DFT results

At the PBEsol level, Bi2LuO4I (P4/mmm, no. 123) shows a mass density of 9.178 g/cm3, a nearest-neighbor distance averaged over all atoms of 2.415 Å, an a of 3.868 Å, a unit-cell edge length c of 9.481 Å and a mean bond length between the I site and its 20 nearest neighbours of 3.768 Å. When Bi2LuO4I (P4/mmm) is measured, a = 3.872, c = 9.546 Å (diffraction).

At the PBEsol level, ZnMgSe2 (Cm, no. 8) shows a mass density of 4.239 g/cm3, a nearest-neighbor distance averaged over all atoms of 2.476 Å, an a of 15.10 Å, a b lattice parameter of 4.086 Å, a unit-cell edge length c of 7.109 Å and a β (conventional cell) of 117.8 °.

According to PBEsol, cubic ZrN (-1.5% biaxial strain in the (001) plane) has a mass density of 7.592 g/cm3, a nearest-neighbor distance averaged over all atoms of 2.242 Å, a distance from zirconium to the closest atom in its first coordination shell of 2.242 Å, a d_max from Zr to its first coordination shell of 2.290 Å and an out-of-plane strain ε⊥ for the (001) orientation of 0.597 %. In experiments on unstrained ZrN (cubic, Fm-3m), the density is 7.3 g/cm³ (293 K).

At the PBEsol level, rock-salt CaS (Fm-3m, no. 225) (-0.75% biaxial strain in the (001) plane) shows a mass density of 2.717 g/cm3, a nearest-neighbor distance averaged over all atoms of 2.795 Å, a distance from sulfur to the closest atom in its first coordination shell of 2.795 Å, a d_max from S to its first coordination shell of 2.823 Å and an out-of-plane strain ε⊥ for the (001) orientation of 0.252 %. As measured, unstrained CaS (oldhamite, cubic, Fm-3m) has a density of 2.58 g/cm³.

According to PBEsol, Al4P3As (R3m, no. 160) has a mass density of 2.718 g/cm3, a nearest-neighbor distance averaged over all atoms of 2.378 Å, an a of 3.905 Å, a unit-cell edge length c of 38.27 Å and a mean bond length between the Al site and its 4 nearest neighbours of 2.392 Å.

According to PBEsol, MoNb (Pm-3m, no. 221) (1 + 1 superlattice) has a mass density of 9.618 g/cm3, a nearest-neighbor distance averaged over all atoms of 2.767 Å, an a of 3.195 Å, an average distance between Mo and its 8 nearest neighbours of 2.767 Å and an average distance between Nb and its 8 nearest neighbours of 2.767 Å.

According to PBEsol, CsAu (Pm-3m) (-2.4% biaxial strain in the (110) plane) has a mass density of 7.926 g/cm3, a nearest-neighbor distance averaged over all atoms of 3.507 Å, a distance from gold to the closest atom in its first coordination shell of 3.507 Å, a d_max from Au to its first coordination shell of 3.602 Å and an out-of-plane strain ε⊥ for the (110) orientation of 1.531 %. When unstrained CsAu (CsCl type, Pm-3m) is measured, the density is 7.065 g/cm³.

At the PBEsol level, PdAuSiSb (P3m1) shows a mass density of 9.822 g/cm3, a nearest-neighbor distance averaged over all atoms of 2.612 Å, an a of 3.969 Å, a unit-cell edge length c of 5.616 Å and a mean bond length between the Si site and its 6 nearest neighbours of 2.646 Å.

According to PBEsol, KO (P63/mmc, no. 194) has a mass density of 2.626 g/cm3, a nearest-neighbor distance averaged over all atoms of 2.120 Å, an a of 4.263 Å and a mean bond length between the K site and its 6 nearest neighbours of 2.717 Å. Experiment gives KO (Cmce) a density of 2.4 g/cm³.

According to PBEsol, F2Pb (Fm-3m) has a mass density of 7.958 g/cm3, a nearest-neighbor distance averaged over all atoms of 2.552 Å, an a of 5.893 Å and a mean bond length between the F site and its 4 nearest neighbours of 2.552 Å. Experiment gives it a density of 7.74 g/cm³ (fluorite, single crystal, 296.55 K) and a = 5.94 Å (diffraction).

At the PBEsol level, AgRh (P3m1, no. 156) shows a mass density of 11.66 g/cm3, a nearest-neighbor distance averaged over all atoms of 2.676 Å, an a of 2.746 Å, a unit-cell edge length c of 9.189 Å and a mean bond length between the Ag site and its 12 nearest neighbours of 2.805 Å.

At the PBEsol level, InScN2 (P3m1) shows a mass density of 5.273 g/cm3, a nearest-neighbor distance averaged over all atoms of 2.111 Å, an a of 3.535 Å, a unit-cell edge length c of 5.463 Å and a mean bond length between the Sc site and its 4 nearest neighbours of 2.103 Å.